Computed values

Crystal & Space group & System & Functional & Remark & Result & observed \\
\hline
Fe$_{2}$AgMg$_{3}$ & No. 123 & - & DFT (PBEsol) & - & calculated VBM–CBM gap 0.0 eV & - \\
zinc-blende SrO & No. 216 & - & AM05 & - & volume 22 Å³ per atom & SrO (Fm-3m): volume 17.19 Å³/atom (298 K, diffraction) \\
CsRb$_{2}$MnO$_{4}$ & No. 121 & - & LAK & - & highest spin moment of any atom 1.758 μB & - \\
LiMgCu12Al2 & Imm2 & - & DFT (r2SCAN) & - & a 5.166 Å; b-axis lattice constant 8.452 Å; length of lattice vector c 8.911 Å; D$_{calc}$ 7.236 g/cc; average nearest-neighbor distance 2.543 Å; min. Li–1NN distance 2.541 Å & - \\
Au2InSn & P4/mmm & - & hybrid DFT (HSE06) & without LO-TO splitting & top zone-centre optical mode 186 cm-1 & - \\
P$_{4}$SO$_{7}$ & No. 2 & - & HSE06+D3 & - & calculated VBM–CBM gap 5.4 eV & - \\
Zr$_{3}$TiSb$_{4}$ & No. 156 & - & mBEEF & - & density of states N(E) averaged over approximately E$_{F}$ ± 0.4 eV 0.562 states/eV per atom & - \\
PtInSi & P4/nmm & -0.75% uniaxial strain along [110] & DFT (r2SCAN) & - & a 4.262 Å; length of lattice vector c 6.160 Å; D$_{calc}$ 10.03 g/cc; average nearest-neighbor distance 2.579 Å; min. Si–1NN distance 2.452 Å; maximum first-shell Si–neighbour separation r$_{max}$ 2.452 Å & - \\
Ba$_{2}$LaTaO$_{6}$ & No. 148 & -0.75% strain applied along the [1$\bar{1}$00] axis & MACE-MPA-0 (machine-learned potential) & - & volume 17 Å³ per atom & - \\
LaPtPdAl$_{2}$ & No. 129 & - & MS-PBEl & - & volume 20 Å³ per atom & - \\
HfSnO$_{4}$ & No. 164 & - & DFT (r2SCAN) & doubtful: the smearing may have much effect on the result & calculated VBM–CBM gap 2.9 eV & - \\
HfGeSn$_{2}$Se$_{8}$ & No. 2 & - & rMS-RPBEl & doubtful: the average over energy may be far from the value at the Fermi level itself, and can even change the other way & density of states N(E) averaged over approximately E$_{F}$ ± 0.4 eV 0.407 states/eV per atom & - \\
Sr$_{2}$Se$_{3}$ & No. 2 & - & HISS & - & CBM effective mass 0.33 mₑ & - \\
KAgHgS2 & C2/m & -1.5% biaxial strain in the (010) plane & DFT (PBEsol) & - & volume 26 Å³ per atom & - \\
C$_{14}$H$_{24}$Si$_{2}$ & No. 12 & under 1.5 GPa & HSE06+D3 & doubtful & CBM effective mass 1.92 mₑ & - \\
Cd$_{2}$Ge$_{3}$O$_{8}$ & No. 12 & - & DFT (r2SCAN) & - & calculated VBM–CBM gap 2.4 eV & - \\
beta-MoGe2 & I4/mmm & -1.2% biaxial strain in the (100) plane & WC & - & density of states N(E) averaged over approximately E$_{F}$ ± 0.2 eV 0.221 states/eV per atom; average v$_{F}$ 4.007 10⁵ m/s; energy relative to the unstrained structure 4.895 meV atom⁻¹; mean biaxial stress (tension positive) -4.640 GPa & - \\
Mn & No. 194 & - & MEAM (force field) & - & volume 12 Å³ per atom & Mn (I-43m): volume 12.21 Å³/atom (298 K, diffraction) \\
Nb$_{2}$Co$_{2}$SiGe & No. 115 & +1.2% strain applied along the [001] axis & DFT (PBEsol) & - & volume 15 Å³ per atom & - \\
Ca$_{3}$Bi$_{2}$ & No. 167 & - & hybrid DFT (HSE06) & - & calculated VBM–CBM gap 1.3 eV & - \\
MgMn3SeSTe2 & Cm & - & hybrid DFT (HSE06) & - & magnetic moment per atom 1.9 Bohr magnetons per atom & - \\
Ta6NbWC4N4 & Fmm2 & +1% uniaxial strain along [010] & hybrid DFT (HSE06) & - & density of states N(E) averaged over approximately E$_{F}$ ± 0.4 eV 0.348 states/eV per atom & - \\
Ag$_{2}$HgSiSeTe$_{3}$ & No. 8 & - & hybrid DFT (HSE06) & - & average Se-site bond length (first coordination sphere) 2.254 Å & - \\
Tl$_{4}$CdHgS$_{4}$ & No. 10 & with the lattice vectors of Tl$_{4}$CdHgSe$_{4}$ & DFT (PBEsol) & - & strong optical absorption onset E$_{onset}$ at 10 μm⁻¹ 1.865 eV; R at 589 nm 37.67 %; refractive index at 589 nm 4.022; Im(ñ) at 589 nm 0.768; refractive index at 193 nm 1.162; Im(ñ) at 193 nm 1.778 & - \\